Calculated properties

HSE06+D3 predicts that AsCl3 (R-3, No. 148) (at 8 GPa) has a volume of 21.3 Å³ per atom.

In experiments on C7H10O5 (P21) at ambient pressure, the volume is 9.03 Å³/atom (100 K, diffraction). rVV10 gives C7H10O5 (P21) (at 6 GPa) a volume of 7.1 Å³ per atom.

Experimentally, SrAu5 (P6/mmm) has a volume of 21.10 Å³/atom (diffraction). DFT-r2SCAN predicts that SrAu5 (P6/mmm, No. 191) has a volume of 21.3 Å³ per atom.

HSE06+D3(BJ) predicts that H4Hg2As2BrCl (Pmm2, No. 25) has a theoretical smallest direct gap of 2.968 eV.